Simulation summary

Measurements on unstrained AuSe (C2/m) find a volume of 23.02 Å³/atom (diffraction). When beta-gold monoselenide (ε_[001] = +0.5%, uniaxial) is calculated with HSE06+D3(BJ), the cell volume per atom is 22.2 Å³ per atom.

When LiBaOH [P4/nmm] is calculated with DFT-r2SCAN, the cell volume per atom is 14.6 Å³ per atom.

We ran DFT-r2SCAN on MnFeZn₄ [P4/mmm, no. 123] (ε_[100] = -0.8%, uniaxial) and found that its cell volume per atom is 13.6 Å³ per atom.

When TaMo₆ [R3̄m, no. 166] is calculated with DFT-r2SCAN, the cell volume per atom is 15.9 Å³ per atom.

We ran r2SCAN+SOC on AgCu₂AsTe₄ [I4̄2m, no. 121] and found that its cell volume per atom is 28.1 Å³ per atom.

When BeSe [P4/nmm] (+0.5% uniaxial strain along [100]) is calculated with DFT (LDA), the cell volume per atom is 17.7 Å³ per atom.

We ran DFT-HSE06 on Cr₃IrN [Pm3̄m, no. 221] and found that its cell volume per atom is 10.6 Å³ per atom.

We ran DFT (LDA) on Y₂PdAg [P4/mmm, no. 123] ((110) plane strained biaxially by -1%) and found that its cell volume per atom is 20.9 Å³ per atom.

We ran BEEF-vdW on trinickel carbide (Ni₃C) [R3̄c, no. 167] (ε_[112̄0] = -1%, uniaxial) and found that its cell volume per atom is 10.0 Å³ per atom.

When Pt3Ag2 [C2/m] is calculated with vdW-DF3-opt2, the cell volume per atom is 15.9 Å³ per atom.

When Sc₂RuAl [Fm3̄m, no. 225] is calculated with DFT (LDA), the cell volume per atom is 16.7 Å³ per atom.

When Al5AsSb4 [I-4] (at 1.5 GPa) is calculated with DFT-PBEsol, the cell volume per atom is 27.2 Å³ per atom.

We ran WC on tricalcium diarsenide (Ca₃As₂) [P3̄m1, no. 164] and found that its cell volume per atom is 27.6 Å³ per atom.

In experiments on NbIr3 (Pm-3m), the volume is 14.72 Å³/atom (diffraction). We ran PET-OMAD-S (machine-learned potential) on L12 NbIr₃ and found that its cell volume per atom is 14.6 Å³ per atom.

When Cr₅Te [Cmmm, no. 65] (at 8 GPa) is calculated with optB88-vdW, the cell volume per atom is 12.6 Å³ per atom.

When SrLaAg₂Ga₂ [P3̄m1, no. 164] (ε_[112̄0] = +1.2%, uniaxial) is calculated with DFT-r2SCAN, the cell volume per atom is 25.2 Å³ per atom.